Computed values

Q: What does GFN1-xTB (tight binding) give for trigonal ordered Ge0.625Si0.375 [P3m1] ((0001) in-plane biaxial strain of +1.2%)?
A: The atomic volume is 24 Å^3/atom.

Task: estimate the r²SCAN result for cubic RhGe [Pm-3m].
Answer: atomic volume 14 Å^3/atom
As measured, RhGe (Pnma) has a volume of 15.01 Å³/atom (diffraction).

Q: What does GLLB-SC give for orthorhombic Mg3Se2S [Cmc2_1] ((010) in-plane biaxial strain of +1.5%)?
A: The calculated minimum direct energy gap is 5.331 eV.

Q: What does r²SCAN give for tetragonal Sr2HfSnO6 [P4/mbm]?
A: The electron effective mass m* is 0.38 m0.

Task: estimate the SevenNet-0 (machine-learned potential) result for rhombohedral YAl4N5 [R-3m] (remark: without LO-TO splitting).
Answer: highest-frequency Γ mode without LO–TO splitting 740 cm-1

Task: estimate the GGA-PBE result for NiPdSi2 [P21] (remark: doubtful: it includes the strain energy of another functional's geometry).
Answer: formation energy -0.3 eV atom⁻¹

Task: estimate the GGA-PBEsol result for In7Te10 [R32] (-1.2% biaxial strain in the (11-20) plane).
Answer: atomic volume 35 Å^3/atom
Experiment gives unstrained In7Te10 (R32) a volume of 35.52 Å³/atom (diffraction).

Q: What does PBE+D3(BJ) give for LiHgP [F-43m] (remark: doubtful: the k-mesh, or the interpolation on it, may be too coarse; without LO-TO splitting)?
A: The highest-frequency Γ mode without LO–TO splitting is 266 cm-1.

Q: What does GGA-PBE give for monoclinic ScBP2 [C2/m] (using the AlBP2 cell parameters)?
A: The electronic density of states near the Fermi level (within about 0.2 eV) is 0.316 states/eV per atom.

Q: What does DFT-LDA give for orthorhombic ordered Sn0.5Si0.5O2 [Cmmm] (+2.4% biaxial strain parallel to (001), zero out-of-plane strain)?
A: The energy difference ΔE with respect to the unstrained lattice is 17.71 meV atom⁻¹ and the mean in-plane stress (negative in compression) is 11.21 GPa.

Task: estimate the GGA-PBE result for MgZn2S2Se [P3m1].
Answer: unit cell dimension a 3.969 angstrom, cell length c 19.59 angstrom, mass density 3.705 g/cc and average nearest-neighbor distance ⟨d_NN⟩ 2.405 angstrom

Task: estimate the mBJ result for Al2SiO5 [Cmcm].
Answer: calculated minimum direct energy gap 7.750 eV
Measurements on Al2SiO5 (Pnma) find a band gap of 9.1 eV (single crystal, XPS valence edge plus core-level electron energy loss onset).

Q: What does PBE0 give for trigonal InScAlN3 [P3m1]?
A: The calculated minimum direct energy gap is 3.090 eV.

Q: What does PET-OMat-S (machine-learned potential) give for TiCoCuAl [P4mm] (remark: without LO-TO splitting)?
A: The highest-frequency Γ mode without LO–TO splitting is 309 cm-1.

Task: estimate the SevenNet-l3i5 (machine-learned potential) result for rhombohedral SrHfO2F2 [R3m].
Answer: isotropic shear modulus μ (Hill approximation) 48.78 GPa, Hill Young's modulus E_H 128.9 GPa, single-crystal elastic constant C11 182.1 GPa, single-crystal elastic constant C12 113.0 GPa, single-crystal elastic constant C13 81.61 GPa and single-crystal elastic constant C33 171.3 GPa

Q: What does GGA-PBEsol give for tetragonal ordered Ge2.5Si0.5N4 [I-4] ((001) in-plane biaxial strain of -2.4%)?
A: The calculated energy gap is 2.5 eV.

Q: What does GGA-PBE give for trigonal Ba3Ga3Si2TaO14 [P321] (remark: doubtful)?
A: The hole conductivity effective mass (directional harmonic mean) is 3.297 m0.

Q: What does r²SCAN give for hexagonal Cd3B2Ge3C2 [P-6m2] (under 6 GPa)?
A: The relative volume change is -5.427 %.

Task: estimate the GGA-PBE result for cubic Ge [Ia-3].
Answer: atomic volume 22 Å^3/atom
Measurements on Ge (Fd-3m) find a volume of 22.64 Å³/atom (298 K, diffraction).

Q: What does GGA-PBE give for galena (PbS) [Fm-3m]?
A: The aggregate compressional wave velocity V_P is 3.569 km s⁻¹, the aggregate shear-wave velocity V_S is 2.033 km s⁻¹ and the θ_D from elastic constants is 224.2 K.
In experiments on it, the longitudinal speed of sound is 3.649 km/s (295 K, Voigt-Reuss-Hill average of measured elastic constants), the transverse speed of sound is 2.049 km/s (295 K, Voigt-Reuss-Hill average of measured elastic constants) and the Debye temperature is 225 K (NaCl type, calorimetric).

Task: estimate the PET-OMAD-S (machine-learned potential) result for orthorhombic W2TeO9 [Cmmm] (shear strain of +3% between the [001] and [010] directions).
Answer: energy difference ΔE with respect to the unstrained lattice 2.342 meV atom⁻¹ and τ_shear 1.615 GPa

Task: estimate the PBEsol+D3(BJ)+U result for orthorhombic ordered Mg0.25Cd0.5Zn0.25O [Pmmm] (under 3 GPa).
Answer: calculated energy gap 0.0 eV

Q: What does GGA-PBEsol give for tetragonal Ba2TiSnO6 [P4/mmm] (under 10 GPa)?
A: The unit cell dimension a is 3.988 angstrom, the cell length c is 7.940 angstrom, the mass density is 7.063 g/cc, the average nearest-neighbor distance ⟨d_NN⟩ is 2.125 angstrom, the shortest center-to-vertex distance in the Ti coordination polyhedron is 1.910 angstrom and the longest Ti bond length in the first coordination shell is 1.994 angstrom.

Task: estimate the SevenNet-l3i5+D3(BJ) (machine-learned potential) result for TiO2-II [Pbcn] (-1.5% axial strain in the [001] direction).
Answer: atomic volume 10 Å^3/atom
In the lab, unstrained TiO2 (P42/mnm) shows a volume of 10.41 Å³/atom (diffraction).

Task: estimate the GFN1-xTB (tight binding) result for alpha-Ti ((0001) in-plane biaxial strain of +0.5%).
Answer: energy difference ΔE with respect to the unstrained lattice 1.180 meV atom⁻¹ and mean in-plane stress (negative in compression) 1.288 GPa

Q: What does GGA-PBEsol give for tetragonal RbMgBi [P4/nmm] (using the KMgBi cell parameters)?
A: The electron effective mass m* is 0.07 m0.

Q: What does MS2 give for tetragonal ordered In0.5Al0.5P [P-4m2] (-1% axial strain in the [110] direction)?
A: The energy difference ΔE with respect to the unstrained lattice is 0.538 meV atom⁻¹ and the σ (uniaxial, tension positive) is -0.708 GPa.

Q: What does GFN1-xTB (tight binding) give for a sheet of ordered MoSe0.5S1.5 (uniaxial ε = +1.2% along the shortest lattice translation)?
A: The hole conductivity effective mass (directional harmonic mean) is 1.267 m0, the energy difference ΔE with respect to the unstrained lattice is 1.064 meV atom⁻¹ and the uniaxial membrane stress (negative in compression) is 0.887 N/m.

Task: estimate the GGA-PBE result for monoclinic PdCo2NiO4 [P2/m] ((100) in-plane biaxial strain of -2.25%).
Answer: energy difference ΔE with respect to the unstrained lattice 12.83 meV atom⁻¹ and mean in-plane stress (negative in compression) -8.888 GPa

Task: estimate the HSE06@PBE result for SnSe2O6 [Pa-3] (+0.75% uniaxial strain along [001]).
Answer: calculated minimum direct energy gap 4.720 eV

Task: estimate the GGA-PBE result for trigonal Sn2SiGe3 [P3m1].
Answer: atomic volume 28 Å^3/atom

Task: estimate the GGA-PBEsol result for a sheet of WMoSe4.
Answer: EA 3.8 eV